At the rev-vdW-DF2 level, Ba2 Bi1 Ca2 S1 Sb1 (space group I4mm) (remark: doubtful: it includes the strain energy of another functional's geometry) shows a formation enthalpy of -1.43 eV per atom.
At the DFT (LDA) level, Al3 Mn1 Si2 Y3 (space group P-62m) (remark: not the ground state) shows a formation enthalpy of -0.64 eV per atom.
According to PET-OMAD-S (machine-learned potential), SrCuBi (space group P-6m2) has a formation enthalpy of -0.50 eV per atom.
According to r2SCAN+rVV10, Bi1 Ge1 Sc1 Te4 (space group R3m) has a formation enthalpy of -0.59 eV per atom.
According to DFT-r2SCAN, Ir4 Mo1 Ni2 W5 (space group Cm) has a formation enthalpy of -0.01 eV per atom.
According to N12, Mg2CoSn (space group P63/mmc) (remark: doubtful: it includes the strain energy of another functional's geometry) has a formation enthalpy of -0.19 eV per atom.
At the DFT-r2SCAN level, MoNiCu (space group P-6m2) shows a formation enthalpy of 0.07 eV per atom.
According to DFT-PBEsol, Rh1 Si2 Y2 (space group P4/mbm) has a formation enthalpy of -1.00 eV per atom.
At the MS1 level, As2 Ba3 S8 (space group P-3m1) shows a formation enthalpy of -1.22 eV per atom.
At the DFT-PBEsol level, Ga2 In1 O6 Sc1 (space group Imm2) shows a formation enthalpy of -2.27 eV per atom.
At the DFT-PBEsol level, Pd1 Sn4 (space group Ccce) shows a formation enthalpy of -0.30 eV per atom. In the lab, Pd1 Sn4 (Ccce) shows a formation enthalpy of -135 kJ/mol.
According to DFT (LDA), Cu2 Ga2 Se5 Zn1 (space group Cm) has a formation enthalpy of -0.49 eV per atom.
According to DFT-HSE06, cobalt phosphoselenide (space group Pca21) has a formation enthalpy of -0.48 eV per atom.
According to DFT-r2SCAN, Co1 Ge3 Ni1 Pd2 Zr2 (space group Amm2) has a formation enthalpy of -0.56 eV per atom.
According to DFT-PBEsol, Cu1 In1 Mg2 S4 (space group I-42m) has a formation enthalpy of -0.96 eV per atom.
According to DFT-r2SCAN, O4 Se1 Te1 (space group Ima2) has a formation enthalpy of -0.95 eV per atom.